DFT results

| formula | space group | observed | theory | V/N [Å^3/atom] |
|---|---|---|---|---|
| SrFeO3 | R-3m | - | r2SCAN | 12 |
| Rb2TeO3 | C2/m | volume 22.73 Å³/atom (diffraction) | r2SCAN | 23 |
| Cs2Mg3SnSb4 | P4_2/mcm | - | PBE | 36 |
| BaThBr6 | Pmma | - | r2SCAN | 32 |
| Mg3CrN4 | I-42m | - | r2SCAN | 12 |
| NiPS3 | C2/m | - | r2SCAN+rVV10 | 19 |
| NaYTe2 | R3m | - | r2SCAN | 33 |
| Sr3MnN3H | P6_3/m | - | r2SCAN | 16 |
| CuCd2(PO4)2 | P-1 | volume 12.51 Å³/atom (295 K, diffraction) | PBE | 13 |
| CsNa2NiO3 | Pmmn | - | r2SCAN | 17 |
| Hf2Ti3Nb3Ge2 | I-4m2 | - | r2SCAN | 18 |
| CsSc2F7 | Cmcm | - | r2SCAN+rVV10 | 18 |
| TlInBr2 | Amm2 | - | r2SCAN | 34 |
| Th2Co15Zn2 | R-3m | - | r2SCAN | 13 |
| Zn2Be3Si5N10 | P1 | - | r2SCAN | 9 |
| Cr2VMoO8 | P1 | - | r2SCAN+U | 12 |
| Tl2PdBr5Cl | Cm | - | r2SCAN+rVV10 | 29 |
| YBC3 | Pbam | - | PBE | 10 |
| Ta5C4 | I4/m | - | PBE | 12 |
| KNa5O3 | P2_1/m | - | PBE | 16 |
| TbCo3B2 | P6/mmm | volume 11.07 Å³/atom (diffraction) | r2SCAN | 11 |
| HfWRe | Cmcm | - | r2SCAN | 18 |
| CsRbFe2Te4 | C2 | - | r2SCAN+rVV10 | 36 |
| KCd(CO3)F | P-6c2 | volume 14.43 Å³/atom (293 K, diffraction) | r2SCAN | 14 |